First-principles data

Formula, Symmetry, Case, Theory, Remark, Result, lab value
chalcopyrite As₂GeZn, -, -, r2SCAN, -, volume 22.6 Å³ per atom, volume = 22.40 Å³/atom (diffraction)
palmierite-type Ba₃Nb₂O₈, R3̄m, -, r2SCAN, -, density 5.32 g/cm³; energy above competing phases 24 meV/atom; cohesive energy 6.37 eV/atom, -
TaNb6Al, Pm-3, -, r2SCAN, -, density 8.88 g/cm³; energy above competing phases -2 meV/atom; cohesive energy 6.38 eV/atom; states at Fermi level 0.86 per eV per atom, -
Cd₃K₂P₄Si, P3̄m1, -, r2SCAN, -, density 3.85 g/cm³; cohesive energy 2.71 eV/atom, -
Zr₇Pt₁₀ intermetallic, Cmce, (310) surface, r2SCAN, -, work function 3.98 eV, -
SnSi₅₃ (tin silicide), F4̄3m, -, HSE06, -, calculated band gap 1.09 eV, -
Ba₂SrIn₂O₆ (barium strontium indium oxide), I4/mmm, -, evGW0, -, calculated band gap 2.77 eV, -
In₂BiAs (indium bismuth arsenide), I4̄2d, -, r²SCAN+rVV10, -, elongation of the equilibrium shape 1; flatness of the equilibrium shape 1; share of the equilibrium shape on its main form of face 60 %; mean surface energy of the equilibrium shape 0.54 J/m²; formation energy of a 5 nm particle -0.037 eV per atom; sphericity of the equilibrium shape 0.92, -
Sr7PbW16O48, C2/m, -, r²SCAN+U, -, volume 14.4 Å³ per atom, -
AsIr₂O₆, C2/m, (001) surface, PBEsol, -, work function 5.29 eV, -
L21 GaNi₂Ti, -, -, r2SCAN, -, elongation of the equilibrium shape 1; flatness of the equilibrium shape 1; mean surface energy of the equilibrium shape 1.879 J/m²; formation energy of a 5 nm particle -0.364 eV per atom, -
Ca₁₈Ga₁₇S₂₇ScSe₁₈, P3m1, -, vdW-DF-cx, -, density 3.61 g/cm³; energy above competing phases 48 meV/atom, -
NaLi7Mg48Sc8O64, I4/mmm, -, r2SCAN, -, volume 9.4 Å³ per atom, -
TaW intermetallic, Cmmm, -, r²SCAN+rVV10, -, energy of formation -0.06 eV per atom, -
CaHf(BO3)2, R-3, -, an optimally tuned hybrid (PBE-based), -, tuned share of exact exchange at short range 33.2 %; spread of the Wannier function that it's tuned on 0.92 Å², -
Tm₃UPt₁₂ intermetallic, P4/mmm, -, r2SCAN, -, density 18.90 g/cm³; energy above competing phases 1 meV/atom; states at Fermi level 0.67 per eV per atom, -
ordered CdSe₀.₈S₀.₂, P3m1, -, r2SCAN, -, volume 28.1 Å³ per atom, -
BaLaO, P4/nmm, no spin, r2SCAN, -, density 4.00 g/cm³; cohesive energy 4.92 eV/atom; states at Fermi level 1.234 per eV per atom, -
Gd₅Sb₃ (gadolinium antimonide), P6₃/mcm, -, r²SCAN+rVV10, -, density 8.45 g/cm³; energy above competing phases 4 meV/atom; cohesive energy 4.85 eV/atom; states at Fermi level 0.46 per eV per atom, -
Ta4Mo3Fe, Pmmm, -, r2SCAN, -, density 13.75 g/cm³; energy above competing phases 29 meV/atom; cohesive energy 6.82 eV/atom; states at Fermi level 0.53 per eV per atom, -
Nd₃MoO₇ (neodymium molybdenum oxide), P2₁2₁2₁, -, HSE06, 4f moments left out, net moment 0.00 μB per atom, -
Nb2Cr2C3, C2/m, -, r²SCAN+rVV10, -, net moment 0.00 μB per atom, -
CaGaGe (calcium gallium germanide), P6₃/mmc, -, r2SCAN, -, shear modulus 38 GPa; Young's modulus 93 GPa, -
LaAl₂Ge₂ (lanthanum aluminum germanide), P3̄m1, -, r2SCAN, -, density 4.99 g/cm³; energy above competing phases -34 meV/atom; cohesive energy 4.32 eV/atom; states at Fermi level 0.35 per eV per atom, -
ScMnSi (scandium manganese silicide), Pnma, -, r2SCAN, -, energy of the cheapest swap of two unlike atoms 1.87 eV, -
CuGePSe, Pca2₁, (010) surface, r2SCAN, -, ionization potential 4.85 eV, -
Mg3ZrCu8, P3m1, pH: 7, "a Pourbaix diagram (r²SCAN, with tabulated energies of ions and oxides)", -, "driving force to decompose in water at pH 7 and 1.23 V 3.33 eV per atom; share of its atoms other than O and H that dissolve or leave as gas at pH 7 and 1.23 V 25 %; volume of the solids with oxygen that it turns into at pH 7 and 1.23 V, over its own 1.2", -
RhSn2, I4/mcm, (110) surface, r2SCAN, -, adsorption energy of whole H2O in r2SCAN -0.22 eV, -
Sr₂CdWO₆ (strontium cadmium tungsten oxide), P2₁/c, -, "the study of doping limits (r²SCAN, against HSE06's band edges)", -, n-type doping limit below the conduction-band bottom 1.14 eV; p-type doping limit above the valence-band top 1.47 eV; lower doping limit 1.14 eV, -
Ca₂PdAg intermetallic, P4/mmm, (102) surface, r2SCAN, -, surface energy 0.67 J/m², -
V4C3, Cmmm, -, r2SCAN, -, density 5.76 g/cm³; energy above competing phases 62 meV/atom; cohesive energy 6.50 eV/atom; states at Fermi level 0.61 per eV per atom, -
YTe₃ (yttrium telluride), Cmcm, -, r²SCAN+D4, -, energy of formation -1.08 eV per atom, -